Simulation summary

Calculations on rock-salt TiC (Fm-3m) (at 8 GPa) with DFT-LDA yield a density of states within about 0.2 eV of the Fermi level of 0.146 states/eV per atom.

Calculations on ZnGe2SnTe5 (P3m1) with PET-OMat-S (machine-learned potential) (remark: doubtful: it includes the strain energy of another functional's geometry) yield a formation energy of -0.13 eV per atom.

Calculations on Au3Sn (Pm-3m) with DFT-LDA yield a bulk modulus of 148 GPa.

With DFT (PBE), we obtain for La4N2S3 (Pnnm) a volume of 24.1 Å³ per atom.

Calculations on MnAu (Pm-3m) with DFT (PBE) yield a volume of 16.4 Å³ per atom.

Calculations on a nanosheet of TaInPCl (ε_biax = -1.5% in plane) with MACE-MPA-0 (machine-learned potential) yield an energy relative to the unstrained cell of 4.696 meV/atom and a mean in-plane stress, positive in tension of -2.218 N/m.

With PET-OMat-S (machine-learned potential), we obtain for WMo3 (P2/m) a lowest optical phonon at the zone centre (negative if imaginary) of 133.6 cm⁻¹.

Calculations on Ga5AlN6 (P3m1) with DFT (PBEsol) yield an electron effective mass of 0.19 electron masses.

Calculations on GaB3N2As2 (Pmm2) (at 4 GPa) with rev-vdW-DF2 yield a volume of 12.8 Å³ per atom.

When unstrained NbS2 (3-layer polytype, R3m) is measured, the highest zone-centre phonon is 450 cm⁻¹ (Raman spectroscopy). With optB88-vdW, we obtain for NbS2 (P-3m1) (+2% isotropic strain within the (0001) plane) (remark: without LO-TO splitting) a highest zone-center phonon of 368 cm⁻¹.

With HSE06@PBE, we obtain for Sr3ZrSn2O9 (Pmm2) a theoretical band gap of 3.63 eV.

With rSCAN, we obtain for cubic BaTiO3 (-2.4% isotropic strain within the (001) plane) (remark: doubtful) a hole mass (harmonic mean over directions) of 1.162 m_e.

Calculations on a nanosheet of Bi2Sb4Se6Te3 (ε_biax = -1.2% in plane) with PBE+D3(BJ) yield an electron affinity of 4.67 eV.

Calculations on a nanosheet of Ag3Ga3S2Se4 (cell parameters taken from In3Ga3S2Se4) with DFT (PBEsol) yield a mean distance to the nearest neighbour of 2.395 Å, a height between the outermost atoms of 5.755 Å and a mean distance from the Ag site to its 4 nearest neighbours of 2.631 Å.

Calculations on GeSc2Se2Te2 (I-4m2) (-1% isotropic strain within the (001) plane) with DFT (PBEsol) yield a volume of 24.6 Å³ per atom.

Calculations on Ag2NiSn (Pm) with r2SCAN meta-GGA yield a volume of 16.9 Å³ per atom.

With DFT (PBEsol), we obtain for InGa3P4 (Cm) (+2.4% isotropic strain within the (100) plane) a longest distance from P to its first shell of neighbours of 2.545 Å and a strain normal to the (100) plane of -1.133 %.

Calculations on Sc2CH2 (I-4m2) with r2SCAN meta-GGA yield a hole mass (harmonic mean over directions) of 0.612 m_e.

With PBE+D3(BJ), we obtain for In4AsSb3 (P-4m2) a theoretical band gap of 0.00 eV.

Experiment gives Cu3N (cubic anti-ReO3, Pm-3m) a smallest direct gap of 1.68 eV (film, 300 K, FTIR transmission and reflection). Calculations on Cu3N (Pm-3m) (-3.6% uniaxial strain parallel to [001]) with HSE06 hybrid DFT yield a theoretical smallest direct gap of 1.485 eV.

As measured, ZrAg (P4/nmm) has a volume of 19.85 Å³/atom (diffraction). Calculations on ZrAg (R-3m) with DFT-LDA yield a volume of 18.7 Å³ per atom.

Calculations on GeSi3 (P2/m) (+1.6% isotropic strain within the (001) plane) with r2SCAN meta-GGA yield a volume of 21.2 Å³ per atom.

With DFT (PBEsol), we obtain for a nanosheet of Cd2SSe a mean in-plane Young's modulus of the sheet of 64.64 N/m.

Measurements on unstrained TiS2 (P-3m1) find a = 3.4 Å (powder X-ray diffraction) and a density of 3.22 g/cm³ (approximate). Calculations on TiS2 (P-3m1) (+3% isotropic strain within the (0001) plane) with PBE+D3(BJ) yield a lattice constant a of 3.462 Å, a lattice constant c of 5.435 Å, a density of 3.296 g/cm³, a mean distance to the nearest neighbour of 2.433 Å, a shortest distance from Ti to its first shell of neighbours of 2.433 Å and a longest distance from Ti to its first shell of neighbours of 2.433 Å.